DFT results

[DFT-r2SCAN] triclinic ordered Cu2ZnSi0.5Ge0.5Se2.5S1.5 (P1): V/N = 20.2 Å3/atom
[DFT-r2SCAN] orthorhombic intermetallic Mg4YSc3Ir2 (Amm2), -1.5% (010) biaxial strain (remark: without LO-TO splitting): highest optical phonon frequency at Γ = 268 cm-1
[PET-MAD-S 1.6 (machine-learned potential)] rhombohedral Ag8F6S (R-3): formation energy per atom = -0.98 eV per atom
[DFT-r2SCAN] wurtzite magnesium selenide, (0001) biaxial strain, ε_∥ = +2%, ε_⊥ = 0: total (electronic + ionic) dielectric constant = 7.1
[DFT-PBEsol] CdHgZn3Te5 (R3m) (remark: without LO-TO splitting): highest optical phonon frequency at Γ = 192 cm-1
[DFT-HSE06] triclinic Cd2MgS2Se4Zn3 (P1): V/N = 24.4 Å3/atom
[DFT (LDA)] rhombohedral ordered Ga0.6Al0.4Sb (R3m) (remark: doubtful: the gap is so narrow that the bands may be crossed or inverted): calculated bandgap energy = 0.10 eV; vs experimental value: Ga0.6Al0.4Sb (alloy, F-43m): band gap = 1.16 eV (300 K, cast ingot, p-type 8.6e17 to 2.8e18 cm-3, optical)
[DFT-HSE06] tetragonal ordered Cd0.5Hg0.5C2N2S2 (I-4): calculated bandgap energy = 3.60 eV; vs experimental value: band gap = 3.27 eV